Q: What does r²SCAN give for HfPt2Cu in I4/mmm?
A: The formation energy is -0.92 eV per atom.

Task: estimate the GGA-PBE result for B1 Be4 Mg1 N2 in R-3m, rhombohedral.
Answer: calculated band gap 0.00 eV

Task: estimate the r²SCAN+U result for Co1 Ge1 Na2 O4 in Pc, monoclinic.
Answer: volume 13.3 Å³ per atom
Experimentally, Co1 Ge1 Na2 O4 (Pc) has a volume of 13.38 Å³/atom (diffraction).

Q: What does r²SCAN+U give for Br3 Co1 Rb1 in Pm-3m, cubic?
A: The formation energy is -1.19 eV per atom.

Q: What does r²SCAN+rVV10 give for Fr4TlBr5 in R-3m?
A: The calculated band gap is 3.36 eV.

Task: estimate the HSE result for gamma-Fe2SiO4 in Fd-3m.
Answer: net magnetic moment 0.00 μB per atom

Task: estimate the r²SCAN result for As2 Ba1 Fe1 Pd1 in I4/mmm, tetragonal.
Answer: net magnetic moment 0.00 μB per atom

Task: estimate the r²SCAN result for Ir1 Ru3 in P63/mmc, hexagonal.
Answer: calculated band gap 0.00 eV

Q: What does HSE06+D3 give for Bi1 Cl1 O2 Zn1 in P4mm, tetragonal?
A: The volume is 17.3 Å³ per atom.

Q: What does r²SCAN give for Al1 F6 K1 Tl2 in Fm-3m, cubic?
A: The volume is 16.2 Å³ per atom.

Q: What does GGA-PBE give for B4 Cr1 Re1 V2 in Pmm2, orthorhombic?
A: The volume is 9.1 Å³ per atom.

Q: What does r²SCAN+rVV10 give for Sc2ClF5 in Imm2?
A: The net magnetic moment is 0.00 μB per atom.

Q: What does r²SCAN+rVV10 give for Bi1 Cu1 K2 in Cmcm, orthorhombic?
A: The density is 4.39 g/cm³, the energy above competing phases is 85 meV/atom and the cohesive energy is 2.42 eV/atom.

Task: estimate the r²SCAN result for Cs1 F4 Mo1 in C2, monoclinic.
Answer: formation energy -2.76 eV per atom

Task: estimate the r²SCAN result for Hg1 In1 K1 O3 in P-1, triclinic.
Answer: density 6.85 g/cm³, energy above competing phases 3 meV/atom and cohesive energy 3.38 eV/atom

Q: What does r²SCAN+U give for Cs1 Ga1 Mn2 O6 in Cmcm, orthorhombic (remark: the magnetic order is undecided)?
A: The largest atomic moment is 2.69 μB, the magnetisation is 0.45 T and the lead of parallel spins over the best other order is 0.0 meV per magnetic atom.